Na2PdS2 (No. 36) / r2SCANh / V/N 20 A^3/atom
YBO3 (yttrium borate) (No. 62) / r²SCAN / V/N 11 A^3/atom; vs experiment: YBO3 (Cmcm): volume = 10.89 Å³/atom (diffraction)
KCu2ClF5 (No. 46) / r2SCAN+rVV10 / V/N 16 A^3/atom
K7Si3C32F21 (P3) / r2SCAN+rVV10 / V/N 13 A^3/atom
B1 silver fluoride / GGA-PBE / V/N 16 A^3/atom; vs experiment: volume = 14.89 Å³/atom (diffraction)
TiFe (Pm-3m) / GGA-PBE / V/N 13 A^3/atom; vs experiment: volume = 13.18 Å³/atom (diffraction)
Zr8Ti (No. 51) / r²SCAN / V/N 22 A^3/atom
LiLuTe2 (No. 164) / r2SCAN+rVV10 / V/N 27 A^3/atom
Gd3Pt13Pb2 (No. 44) / r²SCAN / V/N 18 A^3/atom
CsScI3 (No. 194) / r2SCAN+rVV10 / V/N 40 A^3/atom
Ba3CrSbO3 (No. 176) / r2SCAN+rVV10 / V/N 24 A^3/atom
AgBaNdTe3 (No. 63) / GGA-PBE / V/N 34 A^3/atom
Rb2KYBr6 (No. 14) / r2SCAN+rVV10 / V/N 37 A^3/atom
NiFeVO5 (No. 15) / r2SCAN+U / V/N 12 A^3/atom
Ra2BiO3I (No. 148) / r2SCAN+rVV10 / V/N 29 A^3/atom
Zr5Ge2Te4 (No. 166) / GGA-PBE / V/N 25 A^3/atom